Simulation summary

With r2SCAN, we obtain for tetragonal TiVN in P4/mmm a volume per atom of 11.4 Å³ per atom. Calculations on monoclinic Sn₂PtS₄Se₂ in C2/m (-0.5% equibiaxial strain in (100)) with r2SCAN+D3(BJ) yield a lowest ω_opt(Γ) (< 0 if imaginary) of 56.93 cm-1. Calculations on trigonal Li₂BaSrP₂ in P3̄m1 with PBEsol yield an elastic modulus C13 of 27.24 GPa, an elastic modulus C33 of 66.56 GPa, an elastic modulus C44 of 36.93 GPa, a Hill-averaged Poisson ratio of 0.197, a longitudinal wave speed cL in a polycrystal of 5.018 km/s and a polycrystalline transverse sound velocity of 3.081 km/s. With PET-OMat-S (machine-learned potential), we obtain for hexagonal ZrNiAl in P6₃/mmc a ΔEf of -0.56 eV per atom. Calculations on H2CdO2 in Cm (+3% biaxial strain in the (001) plane) with evGW@r2SCAN yield a calculated lowest direct bandgap of 4.649 eV. With PBEsol, we obtain for Fe2Pd2Al in R-3m a magnetic moment of 1.11 μ_B/atom. With MN15-L, we obtain for rhombohedral Al₄BP₅ in R3m (with the lattice vectors of Al₄BAs₅) a calculated bandgap of 1.55 eV. Calculations on monoclinic ordered Ge₀.₈₇₅Sn₀.₁₂₅ in Cm with r2SCAN yield a ΔEf of 0.03 eV per atom. With LDA, we obtain for cubic ScAgCuCd in F4̄3m a D(E) averaged from about 0.2 eV below to about 0.2 eV above EF of 0.640 states/eV per atom and a mean Fermi velocity ⟨vF⟩ of 5.014 10⁵ m/s. Calculations on cubic Ra₂ZrSnO₆ in Fm3̄m (+1% equibiaxial strain in (001)) with r2SCAN yield a lowest ω_opt(Γ) (< 0 if imaginary) of 93.43 cm-1, an average high-frequency dielectric constant of 4.389, a directionally averaged long-wavelength refractive index of 2.095 and a refractive index difference ne − no of -0.001. Calculations on rhombohedral Cs₃PS₃ in R3m (+0.75% [11̄00] uniaxial strain) with MACE-MPA-0 (machine-learned potential) yield a volume per atom of 36.0 Å³ per atom. With HSE06, we obtain for Ta2WTi2 in I4mm a D(E) averaged from about 0.2 eV below to about 0.2 eV above EF of 1.341 states/eV per atom. With PBEsol, we obtain for tetragonal RbSrH₂F in P4/mmm (with the lattice vectors of RbCaH₂F) a lowest ω_opt(Γ) (< 0 if imaginary) of -266.9 cm-1. With PBEsol, we obtain for tetragonal Nb₄GaSi in I422 an elastic modulus C33 of 299.9 GPa, an elastic modulus C44 of 134.9 GPa, a Hill-averaged Poisson ratio of 0.260, a longitudinal wave speed cL in a polycrystal of 6.541 km/s, a polycrystalline transverse sound velocity of 3.727 km/s and a Debye temperature ΘD from the average sound velocity of 486.1 K. With LDA, we obtain for InAl2P2Sb in I-4m2 a volume per atom of 24.1 Å³ per atom. With r2SCAN, we obtain for orthorhombic Ge₃Sn₂C₃ in Fmm2 a volume per atom of 16.4 Å³ per atom. With PBEsol, we obtain for monoclinic ordered MgSe₀.₇₅Te₀.₂₅ in Cm a conduction-band effective mass of 0.19 m₀. Calculations on Mg2SiSe4 in Fd-3m with r2SCAN+D3(BJ) (remark: doubtful) yield an average high-frequency dielectric constant of 7.011 and a directionally averaged long-wavelength refractive index of 2.648. With HSEsol, we obtain for TaNiAl in Imma a lowest ω_opt(Γ) (< 0 if imaginary) of 69.63 cm-1. With LDA, we obtain for MgYPdCu in F-43m (remark: doubtful: it includes the strain energy of another functional's geometry) a ΔEf of -0.46 eV per atom. Calculations on rhombohedral ZnSe in R3m with r2SCAN yield a static εr of 9.4. Experiment gives ZnSe (F-43m) a static permittivity of 9.1 (unclamped). With r2SCAN, we obtain for PbZnSe2 in P63mc a harmonic mean of the directional hole effective masses of 0.483 m₀. With LDA, we obtain for EuGe2-type CaSi2 in P-3m1 a D(E) averaged from about 0.4 eV below to about 0.4 eV above EF of 0.218 states/eV per atom. With BEEF-vdW, we obtain for triclinic NaLi₅Cl₃Br₃ in P1 (remark: doubtful: it includes the strain energy of another functional's geometry) an excess enthalpy over a mechanical mixture of P4̄m2 Li₂ClBr and P4̄m2 Na₂ClBr of 6.330 meV atom⁻¹. With r2SCAN, we obtain for triclinic Na₅LiCl₃Br₃ in P1 a ΔEf of -1.89 eV per atom. Calculations on cubic ScHfMo₄ in F4̄3m (external pressure of 2.5 GPa) with HISS (remark: without LO-TO splitting) yield a maximum zone-center phonon frequency (no LO-TO splitting) of 324 cm-1. Calculations on tetragonal MgCu₂SiS₄ in I4̄2m (+1.5% equibiaxial strain in (001)) with r2SCAN yield a volume per atom of 18.8 Å³ per atom. In experiments on unstrained MgCu2SiS4 (Pmn21), the volume is 18.83 Å³/atom (293 K, diffraction). With HSE06, we obtain for orthorhombic Cs₃Au₂I in Immm (-2% [001] uniaxial strain) a calculated lowest direct bandgap of 3.324 eV, a strain energy per atom of 0.553 meV atom⁻¹ and a uniaxial stress (+ tensile, − compressive) of -0.161 GPa. Calculations on cubic Sc₃NbO in Pm3̄m with r2SCAN yield a lattice parameter a of 4.426 Å, a ρ_calc of 4.669 g cm⁻³, an average nearest-neighbor distance of 2.396 Å and a mean nearest-neighbour (NN) distance of niobium for a coordination number of 12 of 3.130 Å. Calculations on orthorhombic LaMnSi₂ in Cmcm with HSE06 yield a ΔEf of -0.64 eV per atom. Calculations on rhombohedral ZnAl₄As₄S in R3m with r2SCAN yield a lowest ω_opt(Γ) (< 0 if imaginary) of 53.40 cm-1, an average high-frequency dielectric constant of 7.643 and a directionally averaged long-wavelength refractive index of 2.765. Calculations on La4Fe2Zn2BC in I4/mmm with PBEsol yield a D(E) averaged from about 0.2 eV below to about 0.2 eV above EF of 0.894 states/eV per atom, a spin polarisation near the Fermi level of -16.68 % and a highest spin moment of any atom of 0.466 μ_B.